Calculated properties

With PET-OMat-S (machine-learned potential), we obtain for AlIrPt (space group P3m1, No. 156) an elastic stiffness coefficient c44 of 71.78 GPa, a Poisson's ratio (Voigt–Reuss–Hill average) of 0.311, a longitudinal acoustic velocity (polycrystalline average) of 4.651 km s⁻¹, a S-wave velocity of the polycrystalline material of 2.437 km s⁻¹ and a Debye temperature from elastic constants of 331.2 K. With PET-OMat-S (machine-learned potential), we obtain for WTiAl10 (space group P312) an elastic stiffness coefficient c44 of 92.37 GPa. With Stillinger-Weber (force field), we obtain for ZnCd₇Te₈ (space group P3m1, No. 156) an elastic stiffness coefficient c44 of 17.50 GPa, a Poisson's ratio (Voigt–Reuss–Hill average) of 0.304, a longitudinal acoustic velocity (polycrystalline average) of 3.476 km s⁻¹, a S-wave velocity of the polycrystalline material of 1.845 km s⁻¹ and a Debye temperature from elastic constants of 191.0 K. With PET-MAD-S 1.6 (machine-learned potential), we obtain for Ga₃As₂Sb (space group I-4m2, No. 119) an elastic stiffness coefficient c44 of 48.09 GPa, a Poisson's ratio (Voigt–Reuss–Hill average) of 0.236, an empirical Vickers hardness estimate of 5.631 GPa, a longitudinal acoustic velocity (polycrystalline average) of 4.482 km s⁻¹, a S-wave velocity of the polycrystalline material of 2.635 km s⁻¹ and a Debye temperature from elastic constants of 298.3 K. Calculations on Ga4P2AsSb (space group R3m) with GFN1-xTB (tight binding) (remark: doubtful: the cell is unstable against strain in DFT) yield an elastic stiffness coefficient c44 of 23.91 GPa, a Poisson's ratio (Voigt–Reuss–Hill average) of 0.329, an empirical Vickers hardness estimate of 3.610 GPa, a longitudinal acoustic velocity (polycrystalline average) of 4.524 km s⁻¹, a S-wave velocity of the polycrystalline material of 2.285 km s⁻¹ and a Debye temperature from elastic constants of 263.1 K. Calculations on SnGe (space group P6₃mc, No. 186) with rev-vdW-DF2 yield an elastic stiffness coefficient c44 of 22.16 GPa, a Poisson's ratio (Voigt–Reuss–Hill average) of 0.242, an empirical Vickers hardness estimate of 4.132 GPa, a longitudinal acoustic velocity (polycrystalline average) of 3.909 km s⁻¹, a S-wave velocity of the polycrystalline material of 2.282 km s⁻¹ and a Debye temperature from elastic constants of 241.9 K. With EAM (force field), we obtain for PdNi₃ (space group P-6m2, No. 187) an elastic stiffness coefficient c44 of 42.22 GPa, a Poisson's ratio (Voigt–Reuss–Hill average) of 0.327, a longitudinal acoustic velocity (polycrystalline average) of 4.709 km s⁻¹, a S-wave velocity of the polycrystalline material of 2.386 km s⁻¹ and a Debye temperature from elastic constants of 346.4 K. Calculations on Na4I3Cl (space group Pm-3m) with GGA-PBE yield an elastic stiffness coefficient c44 of 7.71 GPa, a Poisson's ratio (Voigt–Reuss–Hill average) of 0.266, a longitudinal acoustic velocity (polycrystalline average) of 2.949 km s⁻¹, a S-wave velocity of the polycrystalline material of 1.666 km s⁻¹ and a Debye temperature from elastic constants of 173.2 K. With PET-OMat-S (machine-learned potential), we obtain for Sn₃Co₆TiSi₃ (space group P3m1, No. 156) an elastic stiffness coefficient c44 of 61.38 GPa, a Poisson's ratio (Voigt–Reuss–Hill average) of 0.297, a longitudinal acoustic velocity (polycrystalline average) of 5.794 km s⁻¹, a S-wave velocity of the polycrystalline material of 3.116 km s⁻¹ and a Debye temperature from elastic constants of 430.4 K. With PET-OMAD-S (machine-learned potential), we obtain for TaHfC₂ (space group P4/mmm, No. 123) an elastic stiffness coefficient c44 of 128.0 GPa. With PET-MAD-S 1.6 (machine-learned potential), we obtain for HgCd₄Te₅ (space group R3m, No. 160) an elastic stiffness coefficient c44 of 7.06 GPa, a Poisson's ratio (Voigt–Reuss–Hill average) of 0.391, a longitudinal acoustic velocity (polycrystalline average) of 2.843 km s⁻¹, a S-wave velocity of the polycrystalline material of 1.204 km s⁻¹ and a Debye temperature from elastic constants of 123.6 K. With PET-OMat-S (machine-learned potential), we obtain for InGaN2 (space group P4/mmm) an elastic stiffness coefficient c44 of 142.6 GPa. Calculations on HgSiNBi (space group P3m1, No. 156) with MACE-MPA-0 (machine-learned potential) yield an elastic stiffness coefficient c44 of 11.02 GPa, a Poisson's ratio (Voigt–Reuss–Hill average) of 0.385, a longitudinal acoustic velocity (polycrystalline average) of 2.893 km s⁻¹, a S-wave velocity of the polycrystalline material of 1.249 km s⁻¹ and a Debye temperature from elastic constants of 146.9 K. Calculations on InSc₆N₇ (space group R-3m, No. 166) with MACE-MPA-0 (machine-learned potential) yield an elastic stiffness coefficient c44 of 120.3 GPa. When C (P63/mmc) is measured, the C44 is 4.95 GPa (single crystal, 300 K) and the Poisson's ratio is 0.31 (graphite, polycrystal, 298 K, isotropic graphite, extrapolated to zero porosity). Calculations on graphite (C) (space group P63/mmc) with GFN1-xTB (tight binding) yield an elastic stiffness coefficient c44 of 0.73 GPa and a Poisson's ratio (Voigt–Reuss–Hill average) of 0.247. Experiment gives TlI (Cmcm) a Debye temperature of 103 K (polycrystal, calorimetric, specific heat at 1.7-20 K). Calculations on cubic thallium monoiodide with r²SCAN yield an elastic stiffness coefficient c44 of 6.65 GPa, a Poisson's ratio (Voigt–Reuss–Hill average) of 0.312, a longitudinal acoustic velocity (polycrystalline average) of 2.096 km s⁻¹, a S-wave velocity of the polycrystalline material of 1.095 km s⁻¹ and a Debye temperature from elastic constants of 108.3 K.